Simulation summary

Crystal; Space group; Case; Functional; Remark; Result; lab value
ordered Hf0.5Ti0.5B; Pmc21, No. 26; -1.5% biaxial strain in the (001) plane; PBEsol; -; "electronic DOS in a window of about ±0.2 eV centered on the Fermi energy 0.493 states/eV per atom; strain energy 7.847 meV/atom; avg. in-plane stress (+ = tension) -7.404 GPa"; -
NiPd2PtSi4; Pm, No. 6; -; LDA; -; electronic DOS in a window of about ±0.2 eV centered on the Fermi energy 0.262 states/eV per atom; -
W; -; +2% biaxial strain in the (001) plane, other dimensions held; SCAN; -; "electronic DOS in a window of about ±0.2 eV centered on the Fermi energy 0.412 states/eV per atom; mean Fermi velocity ⟨v_F⟩ 8.458 10⁵ m/s"; -
ReSSe; P-3m1, No. 164; -; vdW-DF-cx; -; "electronic DOS in a window of about ±0.2 eV centered on the Fermi energy 0.647 states/eV per atom; Voigt–Reuss–Hill shear modulus 29.17 GPa; E_Hill 74.52 GPa; elastic constant C11 130.3 GPa; elastic constant C12 14.76 GPa; elastic constant C13 39.61 GPa"; -
ordered TiGa0.5Al0.5; P4/mmm, No. 123; +4.5% uniaxial strain along [110], other dimensions held; r2SCAN; -; "electronic DOS in a window of about ±0.2 eV centered on the Fermi energy 0.765 states/eV per atom; mean Fermi velocity ⟨v_F⟩ 3.848 10⁵ m/s"; -
bcc Li; -; -; PBE; -; "electronic DOS in a window of about ±0.2 eV centered on the Fermi energy 0.480 states/eV per atom; mean Fermi velocity ⟨v_F⟩ 8.359 10⁵ m/s; Voigt–Reuss–Hill shear modulus 4.44 GPa; E_Hill 12.06 GPa; elastic constant C11 15.20 GPa; elastic constant C12 13.74 GPa"; shear modulus 4.4 GPa (Voigt-Reuss-Hill average of measured elastic constants), Young's modulus 11.47 GPa, C11 13.5 GPa (cubic, single crystal, 298 K, adiabatic), C12 11.44 GPa (bcc, single crystal, 298 K)
Ca3Pb; Pm-3m; +1.6% uniaxial strain along [001], other dimensions held; PBE; doubtful; electronic DOS in a window of about ±0.2 eV centered on the Fermi energy 0.312 states/eV per atom; -
Hf2NbSe6; Immm; -; revPBE; -; electronic DOS in a window of about ±0.2 eV centered on the Fermi energy 0.807 states/eV per atom; -